We ran PBE+D3 on Ga1 In1 S2 [P3̄m1] and found that its average volume per atom is 24.4 Å^3/atom.

We ran PET-OMAD-S (machine-learned potential) on HfMoCP [P3m1] and found that its G_H is 119.9 GPa, its aggregate Young's modulus Y (VRH) is 302.5 GPa, its C11 is 323.6 GPa, its C12 is 112.9 GPa, its C13 is 156.6 GPa and its C33 is 445.4 GPa.

When titanium(IV) oxide (TiO₂) [P3₁21] is calculated with Buckingham (force field), the average volume per atom is 21.4 Å^3/atom. Measurements on TiO2 (P42/mnm) find a volume of 10.41 Å³/atom (diffraction).

We ran MACE-MPA-0+D3(BJ) (machine-learned potential) on S3 Se1 Zr2 [P3m1] and found that its C44 is 4.45 GPa.

We ran LDA on C3 Si2 [I4̄m2] and found that its harmonic average of the effective mass of holes over crystal directions is 0.569 m₀.

When Cl5 K4 Na1 [I4/mmm] (at 4 GPa) is calculated with PBE, the average volume per atom is 26.1 Å^3/atom.

When Co3 Mn1 Ni1 [R3m] is calculated with r2SCAN, the E_f is 0.02 eV atom⁻¹.

We ran PBE on rutile zinc(II) fluoride [P4₂/mnm] and found that its static dielectric constant κ is 8.6.